Simulation summary

formula & symmetry & case & experiment & method & remark & theoretical E$_{gap}$ [eV] \\
\hline
Co3Si & Fm-3m & - & Co3Si (phase not stated): band gap 0 eV (metallic, no gap) & DFT-r2SCAN & - & 0.00 \\
Cr$_{2}$NiAg & P4/mmm, no. 123 & lattice parameters set to Cr$_{2}$NiCu values & - & DFT-HSE06 & - & 0.00 \\
Ca$_{4}$Sb$_{2}$S & I4/mmm, no. 139 & - & - & DFT-PBEsol & - & 0.72 \\
La$_{2}$YBiO$_{4}$Te$_{2}$ & Amm2, no. 38 & - & - & DFT-r2SCAN & - & 1.44 \\
LaYbH$_{2}$O$_{4}$ & Pm, no. 6 & -0.8% biaxial strain parallel to (100) & - & DFT-r2SCAN & 4f levels left out & 4.36 \\
InGaMgSe$_{4}$ & R3m, no. 160 & - & - & DFT-HSE06 & - & 0.49 \\
wurtz-stannite Cu$_{2}$CdSiS$_{4}$ & - & +1.5% biaxial strain parallel to (010) & unstrained Cu2CdSiS4 (orthorhombic, Pmn21): band gap 2.45 eV & PBEsol0 & - & 2.87 \\
Y$_{2}$CoAuO$_{6}$ & R$\bar{3}$, no. 148 & - & - & M06-SX & doubtful & 2.00 \\
BaCaSnO$_{4}$ & Cmc2$_{1}$, no. 36 & lattice parameters set to BaSrSnO$_{4}$ values & - & DFT-r2SCAN & - & 3.05 \\
IrPtNi3Al5 & P4mm & - & - & WC & - & 0.00 \\
Nb$_{4}$GaC$_{2}$ & R$\bar{3}$m, no. 166 & uniaxial strain ∥ [11$\bar{2}$0]: +2% & - & DFT-HSE06 & - & 0.00 \\
orthorhombic AgCNS & - & uniaxial strain ∥ [001]: -2% & AgCNS (C2/c): band gap 3.4 eV (powder, nanostructure, diffuse reflectance) & GW (G0W0 from r2SCAN) & - & 3.90 \\
Ti$_{4}$MoSi$_{3}$ & Cmmm, no. 65 & external pressure of 4 GPa & - & rMS-RPBEl & - & 0.00 \\
rock-salt columbium carbide & - & +0.8% biaxial strain parallel to (110) & unstrained NbC (Fm-3m): band gap 0 eV (a metal, no gap) & DFT-HSE06 & - & 0.00 \\
ZrIr$_{2}$Co & P4/mmm, no. 123 & - & - & HISS+SOC & - & 0.00 \\
ordered NbMo$_{2.5}$W$_{2.5}$ & P2/c, no. 13 & +1% biaxial strain parallel to (001) & - & DFT-HSE06 & - & 0.00 \\
87R-SiC & R3m & +1.5% uniaxial strain along [1-100], other dimensions held & unstrained SiC (4H polytype, P63mc): band gap 3.26 eV & DFT-HSE06 & - & 2.80 \\
In$_{3}$GaAl$_{2}$As$_{6}$ & Cm, no. 8 & +1.2% biaxial strain parallel to (001) & - & r2SCANh & - & 1.19 \\
NbMoGa$_{6}$ & P4/mmm, no. 123 & - & - & PBEsol+DMFT & - & 0.00 \\
LaLu$_{2}$O$_{4}$ & Cmcm, no. 63 & - & - & DFT-r2SCAN & - & 0.00 \\
Ag$_{2}$PbSiO$_{4}$ & I$\bar{4}$, no. 82 & - & - & DFT-r2SCAN & - & 1.80 \\
SnSb2Te4 & R-3m & - & - & DFT-HSE06 & - & 0.50 \\
iron disilicide (FeSi$_{2}$) & Cmce, no. 64 & -3% (010) biaxial strain, out-of-plane dimension fixed & unstrained FeSi2 (β, Cmce): band gap 0.85 eV (direct, approximate) & DSH & - & 1.59 \\
Rb$_{2}$SBr$_{4}$ & I4/mmm, no. 139 & - & - & DFT-r2SCAN & - & 2.10 \\